Cs3Au2Br (space group P4/mmm)
functional: DFT (PBEsol)
average high-frequency dielectric constant: 4.749
mean long-wavelength refractive index: 2.179
signed birefringence (nε − nω): -0.076

Ru3NbB (space group Pm-3m)
functional: r2SCAN meta-GGA
remark: without LO-TO splitting
highest phonon wavenumber at q = 0 (without LO–TO splitting): 681 cm⁻¹

Ge2Si7C (space group R3m)
functional: r2SCAN meta-GGA
heat of formation: 0.21 eV per atom

TaTlF6 (space group R-3m)
functional: GW (G₀W₀@r²SCAN)
computed lowest direct bandgap: 9.772 eV

Al2Y3La3C2 (space group Fmmm)
functional: LAK
DOS within ~0.4 eV of EF: 0.431 states/eV per atom

Sr2Ge (space group Fm-3m), -0.5% uniaxial strain along [111]
functional: SevenNet-0 (machine-learned potential)
strain energy Es: 0.039 meV per atom
uniaxial stress (tension positive): -0.066 GPa

SrSF6 (space group C2), on the lattice of BaSF6
functional: HISS+SOC
computed lowest direct bandgap: 7.290 eV

NaNbO2 (space group R3m)
functional: HSE06 hybrid DFT
computed band-gap energy: 2.28 eV

wurtzite CdS (space group P63mc), -2% uniaxial strain along [0001]
functional: r2SCAN meta-GGA
cell length a: 4.192 Å
c: 6.631 Å
ρ: 4.755 g cm⁻³
mean NN distance: 2.541 Å
minimum first-shell distance around Cd: 2.541 Å
longest center-to-vertex distance in the Cd coordination polyhedron: 2.542 Å
observed: unstrained CdS (P63mc): a = 4.14 Å; unstrained CdS (hexagonal, P63mc): density = 4.82 g/cm³ (298 K)

Y2H2TeSe3 (space group Pm)
functional: rVV10
volume per atom: 25.8 Å³ per atom

Zn2OS (space group I-42d)
functional: r2SCAN meta-GGA
effective mass of electrons: 0.18 mₑ

AgLi4NI2 (space group Immm)
functional: r2SCAN meta-GGA
heat of formation: -0.84 eV per atom

NiAs-type AlAs (space group P63/mmc)
functional: GFN1-xTB (tight binding)
remark: doubtful: it relaxed to a cell whose proportions differ from the given one's by over 8%; without LO-TO splitting
highest phonon wavenumber at q = 0 (without LO–TO splitting): 282 cm⁻¹
observed: AlAs (zinc blende, F-43m): highest zone-centre phonon = 363 cm⁻¹ (Raman)

GaInZnS4 (space group I-4)
functional: r2SCAN meta-GGA
harmonic mean of the directional hole effective masses: 0.503 mₑ

CdAu2SiSeTe3 (space group Cm)
functional: DFT (PBEsol)
volume per atom: 28.6 Å³ per atom

Pt5NiCr2 (space group I4/mmm)
functional: r2SCAN meta-GGA
heat of formation: -0.31 eV per atom